Computed values

| Crystal | Space group | System | experiment | Functional | Remark | Result |
|---|---|---|---|---|---|---|
| CaEuPdPtGe6 | Amm2 | - | - | PET-OMat-S (machine-learned potential) | - | ΔH_f -0.6 eV atom⁻¹ |
| monoclinic Ti₂In₂O₇ | C2/m | -3% (001) biaxial strain, out-of-plane dimension fixed | - | HSE | - | calculated minimum direct energy gap 5.088 eV; E(ε) − E(0) 28.54 meV atom⁻¹; average in-plane stress (σ_xx + σ_yy)/2 (tensile > 0) -11.81 GPa |
| δ′-NbN | P63/mmc | - | - | r2SCAN+rVV10 | - | density of states within about 0.4 eV of the Fermi energy 0.205 states/eV per atom |
| orthorhombic InGa₃PBi₃ | Amm2 | - | - | r²SCAN | doubtful; metallic, and in good metals electrons carry most of the heat; the lattice part leaves out scattering by electrons, so may be too high | directionally averaged lattice thermal conductivity κ_L at 300 K 1.595 W/mK; isotropic average of the lattice thermal conductivity tensor at 300 K in the absence of isotopic disorder 1.599 W/mK |
| orthorhombic ordered In₀.₇₅Al₀.₂₅P₀.₇₅As₀.₂₅ | Amm2 | -1.2% (010) biaxial strain | - | DD-RSH-CAM | - | calculated bandgap energy 1.8 eV |
| Zn2Al2Se3Te2 | P-3m1 | - | - | DD-r2SCANH | - | calculated bandgap energy 1.7 eV |
| tetragonal Al₃Ir₄Hf | P4/mmm | - | - | HISS | - | density of states within about 0.2 eV of the Fermi energy 0.197 states/eV per atom |
| orthorhombic Ni₂V | Cmcm | - | - | LDA | doubtful: it includes the strain energy of another functional's geometry | ΔH_f -0.2 eV atom⁻¹ |
| hexagonal Bi₂PtCa | P6̄m2 | - | - | GGA-PBEsol | - | atomic volume 28 Å^3/atom |
| monoclinic MoSrF₆ | C2/m | -0.75% (100) biaxial strain | - | r²SCAN | doubtful: it relaxed to a cell whose proportions differ from the given one's by over 8% | highest spin magnetic moment among all atomic sites 1.244 Bohr magnetons; E(ε) − E(0) 0.673 meV atom⁻¹; average in-plane stress (σ_xx + σ_yy)/2 (tensile > 0) -1.025 GPa |
| Ta5Pt | Cmmm | - | - | PET-MAD-S 1.6 (machine-learned potential) | without LO-TO splitting | ω_max(Γ) 162 cm⁻¹ |
| Mg2YPd2 | I4/mmm | on the lattice of Mg2YNi2 | - | r²SCAN | without LO-TO splitting | ω_max(Γ) 375 cm⁻¹ |
| kesterite SnZnAgCuS₄ | - | - | SnZnAgCuS4 (I-4): band gap 1.57 eV (film, reflectance) | M05-2X | - | calculated minimum direct energy gap 3.715 eV |
| cubic Ba₄Te₃O | Pm3̄m | - | - | r²SCAN | - | atomic volume 40 Å^3/atom |
| Mg5PdZn | P4/mmm | - | - | SG4 | without LO-TO splitting | ω_max(Γ) 294 cm⁻¹ |
| rhombohedral BiAgLiAsO₆ | R3 | - | - | r²SCAN | - | crystallographic density D_x 6.432 g cm⁻³; mean nearest-neighbor separation 1.941 Å; unit-cell parameter a 5.278 Å; avg. distance from Ag to its 4 NNs 2.389 Å; avg. distance from Li to its 4 NNs 2.256 Å |
| tetragonal CoAl₂ | P4/mmm | - | - | GGA-PBEsol | - | density of states within about 0.4 eV of the Fermi energy 0.448 states/eV per atom; Voigt–Reuss–Hill shear modulus 79.23 GPa; Hill-averaged Young's modulus 198.0 GPa; highest Γ-point phonon frequency of the simulation cell 417.4 cm⁻¹; unscreened plasma energy averaged over polarisation directions 5.908 eV; free-carrier plasma energy in the ab plane 6.467 eV |
| LiSb3O4Cl2 | Amm2 | +3% biaxial strain in the (100) plane, other dimensions held | - | AM05 | - | E(ε) − E(0) 9.348 meV atom⁻¹; average in-plane stress (σ_xx + σ_yy)/2 (tensile > 0) 2.963 GPa |
| CuIn2 | Fm-3m | - | - | LAK | - | ΔH_f -0.1 eV atom⁻¹ |
| ZrCuSiAs-type ZnLaAsO | - | - | - | HSE | without LO-TO splitting | ω_max(Γ) 432 cm⁻¹ |
| tetragonal Mo₂Nb | P4/mmm | - | - | PET-OMat-S (machine-learned potential) | - | bulk modulus K 225 GPa |
| cubic PtRhAs | F4̄3m | - | - | RPA@r2SCAN | doubtful: it includes the strain energy of another functional's geometry | ΔH_f -0.3 eV atom⁻¹ |
| cubic PbZr₃Ca₄O₁₂ | Im3̄m | - | - | r²SCAN | - | atomic volume 14 Å^3/atom |
| tetragonal Au₄YMg₃ | P4/mmm | - | - | r²SCAN | - | density of states within about 0.2 eV of the Fermi energy 0.395 states/eV per atom |
| tetragonal InBa₂O₃Br | P4/nmm | +2% (001) biaxial strain | - | PET-OMat-S (machine-learned potential) | - | atomic volume 21 Å^3/atom |
| trigonal Ca₂H₃Br | P3̄m1 | - | - | r2SCAN+D3(BJ) | - | mean clamped-ion dielectric constant 4.426; zero-frequency electronic refractive index (directional average) 2.104; birefringence (n_e − n_o) -0.127 |
| monoclinic Cu₁₀PtCo | C2/m | under 3 GPa pressure | - | HSE | - | net magnetization 0.2 μB/atom |
| trigonal Ga₅BN₆ | P3m1 | - | - | r²SCAN | - | static dielectric constant ε_0 15 |
| AlVO4 | Cmcm | - | - | PET-MAD-S 1.6 (machine-learned potential) | without LO-TO splitting | ω_max(Γ) 983 cm⁻¹ |
| orthorhombic MoNb₂Ta₃ | Cmmm | - | - | TM | - | density of states within about 0.4 eV of the Fermi energy 1.178 states/eV per atom |
| monoclinic ordered MgS₀.₂₅Te₀.₇₅ | Cm | +2% (001) biaxial strain, out-of-plane dimension fixed | - | GGA-PBEsol | without LO-TO splitting | ω_max(Γ) 304 cm⁻¹ |
| Zn2Si2PSb3 | C2 | - | - | HSE | - | avg. NN distance at the Zn site (4 neighbors) 2.583 Å |